Calculated properties

At the DFT (PBEsol) level, Ag3Ni2 (R-3m) shows a net magnetic moment μ of 0.08 μB/atom.

According to HSE12, ScPdGa (P-6m2) has a computed electronic band gap of 0.00 eV.

According to hybrid DFT (HSE06), HfTiSi (P4/nmm) has a bulk elastic modulus of 148 GPa.

At the Stillinger-Weber (force field) level, Cd7S2Te5 (R3m) shows a lowest zone-centre optic mode frequency (negative when imaginary) of 24.84 cm-1.

At the r2SCAN+SOC level, Mo2CGe (R3m) shows a volume per atom of 13.2 Å³ per atom.

At the DFT (r2SCAN) level, ordered Sn0.5Si0.5O2 (I-4) (+1.5% biaxial strain in the (001) plane) shows a strain energy of 0.315 meV per atom and a half-trace of the in-plane stress tensor (compression negative) of 0.400 GPa.

According to DFT (PBEsol), SnMn2CdO6 (R3) has a lowest zone-centre optic mode frequency (negative when imaginary) of 111.6 cm-1.

According to hybrid DFT (HSE06), CdBe3Se2Te2 (R3m) has a computed electronic band gap of 2.48 eV.

At the r2SCAN+SOC level, Co4ZrTaSi4 (Cmmm) (+0.8% biaxial strain in the (001) plane) shows a density of states within about 0.2 eV of the Fermi energy of 0.413 states/eV per atom, a strain energy of 2.367 meV per atom and a half-trace of the in-plane stress tensor (compression negative) of 3.646 GPa.

According to hybrid DFT (HSE06), Cu2PS4 (I-42m) has a computed electronic band gap of 0.00 eV.

At the MACE-MPA-0 (machine-learned potential) level, B11 AgTi (+2.4% shear strain between [100] and [001]) shows a lowest zone-centre optic mode frequency (negative when imaginary) of 83.41 cm-1.

In the lab, HgSe (F-43m) shows a volume of 28.07 Å³/atom (diffraction). At the HSE06+D3(BJ) level, HgSe (Pnma) shows a volume per atom of 26.4 Å³ per atom.

According to PET-MAD-S 1.6 (machine-learned potential), cristobalite-type BAsO4 (I-4) (-1.2% biaxial strain in the (110) plane) has a lowest zone-centre optic mode frequency (negative when imaginary) of 214.1 cm-1, a directionally averaged lattice thermal conductivity κL at 300 K of 41.09 W/(m K), a basal-plane (⊥ c) lattice thermal conductivity at T = 300 K of 43.52 W/(m K), a lattice thermal conductivity parallel to c (300 K) of 36.22 W/(m K) and an average lattice thermal conductivity of the isotopically pure crystal at 300 K of 41.22 W/(m K).

At the rev-vdW-DF2 level, In3Na2Br5 (C2/m) (remark: doubtful) shows an effective mass of electrons of 0.42 mₑ.

According to hybrid DFT (HSE06), ordered ZnS0.25Te0.75 (Amm2) has a theoretical density of 5.272 g cm⁻³, a ⟨dNN⟩ of 2.511 angstrom, a lattice constant a of 4.230 angstrom, a lattice parameter b of 8.454 angstrom, a c-axis length of 11.91 angstrom and an average distance from the Zn site to its 4 nearest neighbors of 2.590 angstrom.

At the DFT (PBEsol) level, CuNa5SbAs (R3m) (remark: without LO-TO splitting) shows an ω_max(Γ) of 284 cm-1.